hybrid DFT (HSE06) predicts that double perovskite tricalcium tungstate has a calculated energy gap of 4.76 eV. In experiments on Ca3WO6 (P21/c), the band gap is 3.6 eV (powder, diffuse reflectance).

r2SCAN0 predicts that orthorhombic Tm₂ZnS₄ (space group Pnma, orthorhombic) (remark: 4f levels left out) has a calculated energy gap of 4.31 eV. Experimentally, it has a band gap of 3.6 eV (olivine type).

G₀W₀@PBE gives antifluorite potassium sulphide (geometry from r2SCAN plus rVV10 nonlocal correlation) a calculated energy gap of 4.14 eV.

an optimally tuned hybrid with spin-orbit coupling gives CsGeB3O7 (space group Pna21) (on the r2SCAN structure) a calculated energy gap of 8.69 eV. Measurements on CsGeB3O7 (Pna21) find a band gap of 5.76 eV.

evGW0 gives defect chalcopyrite CdGa2S4 (space group I-4) (on the r2SCAN structure) a calculated energy gap of 3.88 eV. Measurements on it find a band gap of 3.44 eV (single crystal, photoelectric measurements).

B3LYP gives tetragonal CuFeSe₂ (copper iron selenide) (space group P4̄2m, tetragonal) (based on the r2SCAN crystal structure) a calculated energy gap of 1.82 eV.

DFT-PBEsol predicts that Na2B8O13 (space group P21/c) has a calculated energy gap of 5.45 eV.

PBE0 gives Na2CdSnS4 (space group C2) (on the r2SCAN+rVV10 structure) a calculated energy gap of 3.65 eV.

CAM-B3LYP gives orthorhombic Ag₂GeS₃ (space group Cmc2₁, orthorhombic) (based on the r2SCAN crystal structure) a calculated energy gap of 4.31 eV. When it is measured, the band gap is 2.04 eV (powder, UV-vis diffuse reflectance).

PBE0 predicts that kesterite CZGSe (based on the r2SCAN crystal structure) has a calculated energy gap of 1.66 eV. When it is measured, the band gap is 1.38 eV (powder, diffuse reflectance).

r2SCAN0 predicts that HgIn2S4 (space group Fd-3m) (on the r2SCAN structure) has a calculated energy gap of 2.34 eV. In experiments on HgIn2S4 (Fd-3m), the band gap is 2.0 eV (spinel, 300 K, direct, optical).

DD-RSH-CAM with spin-orbit coupling predicts that monoclinic AsSeI (space group P2₁/c, monoclinic) (geometry from r2SCAN plus rVV10 nonlocal correlation) has a calculated energy gap of 2.15 eV.

PBE0 predicts that seligmannite PbCuAsS₃ has a calculated energy gap of 2.45 eV. Experiment gives PbCuAsS3 (Pmn21) a band gap of 1.33 eV (295 K).

r2SCANh predicts that spinel CdIn2O4 (space group Fd-3m) (on the r2SCAN structure) has a calculated energy gap of 2.35 eV.

HSE06, corrected for spin-orbit coupling predicts that orthorhombic K₃Cu₃Th₂S₇ (space group Cmcm, orthorhombic) has a calculated energy gap of 2.42 eV. When it is measured, the optical gap is 2.49 eV (at an unstated temperature, by optical spectroscopy).

HLE17 predicts that α-molybdenum(VI) oxide (space group Pnma, orthorhombic) (geometry from r2SCAN plus rVV10 nonlocal correlation) has a calculated energy gap of 2.07 eV. Experimentally, MoO3 (Pnma) has a band gap of 2.9 eV (crystalline).